We ran PBE on La2MgCrO6 [P21/c, No. 14] and found that its atomic volume is 12.1 Å^3/atom.
When CaLaAu2Ge2 [P-6m2, No. 187] is calculated with r2SCAN, the atomic volume is 22.7 Å^3/atom.
When Na2AgSbI6 [R3, No. 146] is calculated with r2SCAN, the atomic volume is 37.4 Å^3/atom.
We ran PBE+U on LiNiVF7 [C2, No. 5] and found that its atomic volume is 11.8 Å^3/atom.
When La4ZrSnSb4 [I4/m, No. 87] is calculated with r2SCAN, the atomic volume is 32.9 Å^3/atom.
When KNO [P-1, No. 2] is calculated with r2SCANh, the atomic volume is 15.7 Å^3/atom.
We ran r2SCAN on Lu3Zn4 [I4/mmm, No. 139] and found that its atomic volume is 19.7 Å^3/atom.
We ran r2SCAN+rVV10 on Cs2TaNF4 [P4mm, No. 99] and found that its atomic volume is 22.1 Å^3/atom.
When NdPbSb3 [C2/m, No. 12] is calculated with r2SCAN+rVV10, the atomic volume is 30.2 Å^3/atom.
We ran r2SCAN on EuIrGe [Pnma] and found that its atomic volume is 19.7 Å^3/atom.
When GaAlP2 [Pmn21, No. 31] is calculated with r2SCANh, the atomic volume is 21.4 Å^3/atom.
In the lab, BiCl3 (Pna21) shows a volume of 27.58 Å³/atom (diffraction). When BiCl3 [P21/c, No. 14] is calculated with r2SCAN+D4, the atomic volume is 26.2 Å^3/atom.
We ran PBEsol on TcMnRh2 [Pmma] and found that its atomic volume is 13.2 Å^3/atom.
We ran PBE on Ca2Pb [Pnma, No. 62] and found that its atomic volume is 33.1 Å^3/atom.
When TlC4F [P1, No. 1] is calculated with r2SCAN+rVV10, the atomic volume is 14.2 Å^3/atom.
When Pd4In3Al [Pm-3m, No. 221] is calculated with r2SCAN, the atomic volume is 19.2 Å^3/atom.
We ran r2SCAN on Ti2NiOs [Fm-3m, No. 225] and found that its atomic volume is 14.1 Å^3/atom.
Experimentally, Ni2Si (P63/mmc) has a volume of 10.51 Å³/atom (diffraction). When Ni2Si [Cmc21, No. 36] is calculated with r2SCAN, the atomic volume is 10.7 Å^3/atom.
When HoPt2 (Fd-3m) is measured, the volume is 18.19 Å³/atom (diffraction). When HoPt2 [Fd-3m, No. 227] is calculated with PBE, the atomic volume is 18.8 Å^3/atom.
When RbCdHfF7 [Cmcm, No. 63] is calculated with r2SCAN, the atomic volume is 16.0 Å^3/atom.
We ran PBE on NaB2F7 [P21212, No. 18] and found that its atomic volume is 15.8 Å^3/atom.
When CdI2-type MnI2 is calculated with HSE06, the atomic volume is 38.1 Å^3/atom.
We ran r2SCAN on MgBeAl2 [Cmcm, No. 63] and found that its atomic volume is 15.6 Å^3/atom.
When RbBrCl2 [P4/mmm, No. 123] is calculated with r2SCAN, the atomic volume is 36.8 Å^3/atom.
When B3O4F [Cmc21, No. 36] is calculated with r2SCAN, the atomic volume is 8.0 Å^3/atom.
We ran r2SCAN+rVV10 on HfCl2 [R3m] and found that its atomic volume is 20.7 Å^3/atom.
We ran r2SCAN on KNa2BrF2 [P4/mmm] and found that its atomic volume is 20.1 Å^3/atom.
We ran HSE06 on BeB2C2 [Cc] and found that its atomic volume is 7.8 Å^3/atom.
We ran PBEsol on LiMgF3 [Pnma, No. 62] and found that its atomic volume is 9.9 Å^3/atom.
We ran r2SCAN on LiZrSb [P4/nmm] and found that its atomic volume is 24.2 Å^3/atom.
We ran r2SCAN+rVV10 on Mn3Ni2Be4Tl [I4/mmm, No. 139] and found that its atomic volume is 12.4 Å^3/atom.
When Cu2ZnB2S5 [C2, No. 5] is calculated with r2SCAN, the atomic volume is 15.1 Å^3/atom.